Li₂Co₃F₈ (R3̄m, #166) was studied in DFT-LDA, where its magnetic moment equals 0.69 μB/atom. Within SevenNet-l3i5 (machine-learned potential), LiNbO2 (P-3m1) is found to have a formation energy of -1.88 eV/atom. Within GGA-PBE, Ge2CO6 (C222) is found to have an electron effective mass of 0.49 m_e. Within GGA-PBEsol, Pd₂Au₃In₂Ge₃ (P2/m, #10) is found to have a formation energy of -0.14 eV/atom. Within PET-MAD-S 1.6 (machine-learned potential), CdSn₃S₄ (R3̄m, #166) (uniaxial strain ε = +1.5% along [0001]) is found to have an energy relative to the unstrained cell of 0.947 meV/atom and a uniaxial stress, positive in tension of 0.846 GPa. cubic strontium molybdate(IV) was studied in GGA-PBE, where its Poisson's ratio (Hill average) equals 0.312, its longitudinal speed of sound in a polycrystal equals 6.897 km/s, its transverse speed of sound in a polycrystal equals 3.604 km/s and its elastic Debye temperature equals 513.8 K. Experimentally, SrMoO3 (Pm-3m) has a Debye temperature of 510 K (polycrystal, 89% dense, from elastic constants, ultrasonic pulse-echo sound speeds). Within SevenNet-0 (machine-learned potential), rutile stannic oxide (P4₂/mnm, #136) (uniaxial strain ε = -3% along [001]) is found to have an energy relative to the unstrained cell of 9.061 meV/atom and a uniaxial stress, positive in tension of -7.708 GPa. Within GGA-PBE, Co5AgCu2 (Pm) is found to have a lattice constant a of 5.130 Å, a lattice constant b of 4.151 Å, a lattice constant c of 5.201 Å, a density of 9.110 g/cm³, a mean distance to the nearest neighbour of 2.485 Å and a β of the conventional cell of 119.3 °.